1. PbSi₅C₆ [#157]: RPBE mean atomic volume 11.8 Å^3/atom
2. NaCl-type indium arsenide: MACE-MPA-0 (machine-learned potential) mean atomic volume 23.4 Å^3/atom [expt.: InAs (F-43m): volume = 27.79 Å³/atom (diffraction)]
3. cubic double perovskite Ba₂CaMoO₆, P = 3 GPa: DFT-PBEsol mean atomic volume 14.1 Å^3/atom [expt.: Ba2CaMoO6 (Fm-3m) at ambient pressure: volume = 14.71 Å³/atom (diffraction)]
4. In5AlP6 [P-4m2], +1.2% uniaxial strain along [001]: MACE-MPA-0 (machine-learned potential) mean atomic volume 25.7 Å^3/atom
5. LaYLu₂O₆ [#6], uniaxial [100] strain of -1%: DFT (r2SCAN) mean atomic volume 13.9 Å^3/atom
6. PtNi₃GeSi₃ [#6]: DFT-PBE mean atomic volume 13.4 Å^3/atom
7. InGaSe2 [P4/mmm]: PET-MAD-S 1.6 (machine-learned potential) mean atomic volume 23.0 Å^3/atom
8. cubic BaZrO3 [Pm-3m], +1% biaxial strain in the (110) plane: rigid-ion Morse (force field) mean atomic volume 15.0 Å^3/atom [expt.: unstrained BaZrO3 (Pm-3m): volume = 14.73 Å³/atom (diffraction)]
9. SrFeCO₂ [#123], uniaxial [001] strain of +0.75%: DFT-PBE mean atomic volume 12.0 Å^3/atom
10. layered lithium nickel oxide [#166], +2.4% (0001) biaxial strain: DFT-PBEsol mean atomic volume 8.5 Å^3/atom
11. hexagonal cadmium selenide, uniaxial [0001] strain of -2%: DFT-PBE mean atomic volume 29.7 Å^3/atom [expt.: unstrained CdSe (P63mc): volume = 28.05 Å³/atom (diffraction)]
12. SiGe [#51], -2% (010) biaxial strain: Tersoff (force field) mean atomic volume 20.6 Å^3/atom
13. YRh3C [Pm-3m], -1.5% uniaxial strain along [111]: DFT (LDA) mean atomic volume 13.7 Å^3/atom
14. CoNi₃Si₈ [#123]: GFN1-xTB (tight binding) (remark: doubtful: it relaxed to a cell whose proportions differ from the given one's by over 8%) mean atomic volume 14.7 Å^3/atom
15. lutetium tantalate [#13]: DFT-PBEsol (remark: doubtful: it relaxed to a cell whose proportions differ from the given one's by over 8%) mean atomic volume 11.5 Å^3/atom [expt.: volume = 11.92 Å³/atom (diffraction)]
16. La5YO9 [R3]: SevenNet-l3i5+D3(BJ) (machine-learned potential) mean atomic volume 15.8 Å^3/atom
17. TiNbRu2 [P4/mmm]: DFT-PBE mean atomic volume 15.2 Å^3/atom
18. LiSbSe2 [R-3m]: r2SCAN+D3(BJ) mean atomic volume 22.5 Å^3/atom
19. PdAu₃ [#12]: SevenNet-l3i5 (machine-learned potential) mean atomic volume 17.4 Å^3/atom
20. Li₇Mn₄CoO₁₂ [#5], +1% (001) biaxial strain: PET-OMat-S (machine-learned potential) (remark: not the ground state) mean atomic volume 9.0 Å^3/atom
21. InGa₂N₃ [#156], -1% (0001) biaxial strain: GFN1-xTB (tight binding) mean atomic volume 14.1 Å^3/atom
22. Na₄BaN₂ [#141], P = 6 GPa: DFT-PBEsol mean atomic volume 18.9 Å^3/atom
23. GeBi₄Te₇ [#164]: rev-vdW-DF2 mean atomic volume 33.3 Å^3/atom
24. Os₄GeSi₃ [#146]: DFT-PBEsol mean atomic volume 13.7 Å^3/atom
25. KNbO3 [Amm2], -1% uniaxial strain along [100]: DFT (LDA) mean atomic volume 12.4 Å^3/atom [expt.: unstrained KNbO3 (Amm2): volume = 12.94 Å³/atom (diffraction)]
26. TiPbCSn [P3m1]: MACE-MPA-0 (machine-learned potential) mean atomic volume 21.4 Å^3/atom
27. AlB₃Sb₂P₂ [#25]: PBE+D3(BJ) mean atomic volume 19.3 Å^3/atom
28. Pb₂STe [#156]: SCAN mean atomic volume 31.4 Å^3/atom
29. Zr₂MoN₃ [#164], uniaxial [0001] strain of -2.4%: DFT-PBEsol mean atomic volume 11.0 Å^3/atom
30. CsCl-type LiAg [Pm-3m], -1% uniaxial strain along [110]: PET-OMat-S (machine-learned potential) mean atomic volume 16.1 Å^3/atom [expt.: unstrained LiAg (Pm-3m): volume = 15.90 Å³/atom (diffraction)]
31. Li₂VSe₂ [#115]: DFT-PBE mean atomic volume 21.5 Å^3/atom
32. Nb₃CN₂ [#12]: PET-MAD-S 1.6 (machine-learned potential) mean atomic volume 11.0 Å^3/atom